We ran r2SCAN on YNbF6 [P3, trigonal] and found that its V/N is 17 Å^3/atom.
We ran r2SCAN+rVV10 on Sc2Ag3Sb3 [P4mm, tetragonal] and found that its V/N is 22 Å^3/atom.
When InGaTe3 [Cm] is calculated with r2SCAN+rVV10, the V/N is 34 Å^3/atom.
We ran r2SCAN+U on Cu3NiO5 [C2/c, monoclinic] and found that its V/N is 10 Å^3/atom.
We ran r2SCAN on Bi2O2Se [I4/mmm, tetragonal] and found that its V/N is 19 Å^3/atom. Experiment gives it a volume of 18.49 Å³/atom (diffraction).
We ran r2SCAN+U on FeScRuO5 [C2/m, monoclinic] and found that its V/N is 13 Å^3/atom.
We ran HSE06 on Ag2SeO2 [P2_13, cubic] (spin-paired calculation) and found that its V/N is 18 Å^3/atom.
When Cu3NiO6 [C2/m, monoclinic] is calculated with r2SCAN+U, the V/N is 10 Å^3/atom.
We ran r2SCAN on LiMgMn3Si8B48 [Pm, monoclinic] and found that its V/N is 9 Å^3/atom.
When Y5N4 [C2/c] is calculated with r2SCAN, the V/N is 17 Å^3/atom.
When NiGa2Al2O8 [C2/m, monoclinic] (spin-paired calculation) is calculated with r2SCAN, the V/N is 10 Å^3/atom.
We ran r2SCAN+U on Li2CoO2 [P42/nmc] and found that its V/N is 10 Å^3/atom.
When Sr2MoO4 [Cmce] is calculated with r2SCAN+U, the V/N is 14 Å^3/atom.
We ran r2SCAN on SrTi3Au5 [C2/m] and found that its V/N is 19 Å^3/atom.
We ran r2SCAN on Hf4Zr3N [P6_322, hexagonal] and found that its V/N is 20 Å^3/atom.
When CoPb [P4/nmm] is calculated with r2SCAN, the V/N is 21 Å^3/atom.
We ran r2SCAN on Hf3Ti2N6 [C2/m] and found that its V/N is 11 Å^3/atom.
We ran r2SCAN+rVV10 on ScTe2 [P-3m1, trigonal] and found that its V/N is 30 Å^3/atom.
When Mn4HTe2Br3 [P2_1, monoclinic] is calculated with r2SCAN+rVV10, the V/N is 26 Å^3/atom.
When MoCoPd3P5 [P2_1, monoclinic] is calculated with r2SCAN+rVV10, the V/N is 14 Å^3/atom.
When Mg3Al3N5 [P2/m, monoclinic] is calculated with HSE06, the V/N is 11 Å^3/atom.
When LiNbO3-type ZnGeO3 is calculated with r2SCAN, the V/N is 9 Å^3/atom.
We ran r2SCAN on Zn3PoO6 [R3, rhombohedral] and found that its V/N is 11 Å^3/atom.
We ran r2SCAN on Ca2SiO4 [P2_12_12_1, orthorhombic] and found that its V/N is 13 Å^3/atom. Experiment gives Ca2SiO4 (P21/c) a volume of 12.32 Å³/atom (diffraction).
When Sr2Bi2NiMnGe2O12 [Cc, monoclinic] is calculated with r2SCAN, the V/N is 11 Å^3/atom.
When YInMo3O8 [R-3m] is calculated with r2SCAN+rVV10, the V/N is 14 Å^3/atom.
We ran r2SCAN on Ag3ScGeO5 [C2/m, monoclinic] and found that its V/N is 13 Å^3/atom.
When Ba3YInSb4 [P212121] is calculated with HSE06, the V/N is 39 Å^3/atom.
We ran r2SCAN on FeAl2Sb3 [P3m1, trigonal] and found that its V/N is 29 Å^3/atom.
When TiGeO4 [I4_1/a, tetragonal] is calculated with r2SCAN, the V/N is 9 Å^3/atom.
When Al4As2Se3 [I4_1/amd, tetragonal] is calculated with r2SCAN+rVV10, the V/N is 24 Å^3/atom.
We ran r2SCAN+rVV10 on NiAuSn2Bi4 [C2/m] and found that its V/N is 28 Å^3/atom.